First-principles data

- SnGeSb₄Te₈, bismuth substituting for tellurium (site 1 of 4) in a sheet, 1 in 16: DFT (PBEsol) calculated widest band gap in the vicinity of the Fermi level 0.353 eV, calculated HOMO-LUMO gap 0.000 eV
- tetragonal Ba₂YO₃F in No. 129, calcium substituting for barium (5-fold site), 1 in 8: DFT (r2SCAN) calculated widest band gap in the vicinity of the Fermi level 3.755 eV, calculated HOMO-LUMO gap 3.755 eV
- rhombohedral LaBi₂AlO₆ in No. 146, scandium substituting for lanthanum, 1 in 4: vdW-DF calculated widest band gap in the vicinity of the Fermi level 2.916 eV, calculated HOMO-LUMO gap 2.916 eV
- lacroixite (NaAlPO₄F), germanium substituting for phosphorus, 1 in 4: DD-r2SCANH calculated widest band gap in the vicinity of the Fermi level 5.536 eV, calculated HOMO-LUMO gap 3.852 eV, cell spin magnetic moment 1 μ_B, maximum spin magnetic moment on a single atom 0.439 μ_B
- tetragonal K₂AlH₅ in No. 123, tin substituting for aluminum, 1 in 4: r2SCAN+rVV10 (remark: doubtful: the moment doesn't fit the electron count, so bands are partly filled on this k-mesh) calculated widest band gap in the vicinity of the Fermi level 1.515 eV, calculated HOMO-LUMO gap 0.000 eV
- rhombohedral zinc telluride in No. 166, neutral zinc vacancy, 28-atom cell: HSE06+D3(BJ) (remark: doubtful: the moment doesn't fit the electron count, so bands are partly filled on this k-mesh) calculated widest band gap in the vicinity of the Fermi level 1.712 eV, calculated HOMO-LUMO gap 0.000 eV, cell spin magnetic moment 0.750 μ_B, maximum spin magnetic moment on a single atom 0.111 μ_B [measured: undoped ZnTe (cubic, F-43m): band gap 2.26 eV (300 K)]
- eldfellite (NaFeS₂O₈), manganese substituting for iron, 1 in 4: HISS (remark: not the ground state) calculated widest band gap in the vicinity of the Fermi level 3.818 eV, calculated HOMO-LUMO gap 3.818 eV, cell spin magnetic moment 19 μ_B, maximum spin magnetic moment on a single atom 4.286 μ_B
- rhombohedral sodium lanthanum titanate in No. 146: DD-r2SCANH calculated widest band gap in the vicinity of the Fermi level 4.214 eV, calculated HOMO-LUMO gap 4.214 eV
- HfSiO4 in I41/amd, In substituting for Si, 1 in 8: DFT (PBEsol) (remark: doubtful: the moment doesn't fit the electron count, so bands are partly filled on this k-mesh) calculated widest band gap in the vicinity of the Fermi level 4.783 eV, calculated HOMO-LUMO gap 0.000 eV [measured: undoped HfSiO4 (amorphous): band gap 6.0 eV]
- hexagonal LaZn₃N₃ in No. 194, neutral lanthanum vacancy, 42-atom cell: DFT (r2SCAN) (remark: doubtful: the moment doesn't fit the electron count, so bands are partly filled on this k-mesh) calculated widest band gap in the vicinity of the Fermi level 1.352 eV, calculated HOMO-LUMO gap 0.000 eV
- orthorhombic InGa₃Al₂N₆ in No. 25: PBEsol0 calculated widest band gap in the vicinity of the Fermi level 3.473 eV, calculated HOMO-LUMO gap 3.473 eV
- orthorhombic CdHg₂Zn₃Se₆ in No. 25: hybrid DFT (HSE06) calculated widest band gap in the vicinity of the Fermi level 1.155 eV, calculated HOMO-LUMO gap 1.155 eV
- orthorhombic Sr₂ZnO₃ in No. 71, neutral oxygen vacancy (next to 2 Zn), 30-atom cell: hybrid DFT (HSE06) calculated widest band gap in the vicinity of the Fermi level 1.349 eV, calculated HOMO-LUMO gap 0.589 eV
- monoclinic BaCF in No. 12, nitrogen substituting for carbon, 1 in 8: hybrid DFT (HSE06) calculated widest band gap in the vicinity of the Fermi level 3.845 eV, calculated HOMO-LUMO gap 0.000 eV
- RbGaH2 in Pnma: GW (G0W0@PBEsol) calculated widest band gap in the vicinity of the Fermi level 2.463 eV, calculated HOMO-LUMO gap 2.463 eV
- orthorhombic calcium titanium oxide: hybrid DFT (HSE06) calculated widest band gap in the vicinity of the Fermi level 3.941 eV, calculated HOMO-LUMO gap 3.941 eV [measured: band gap 3.3 eV (powder, diffuse reflectance)]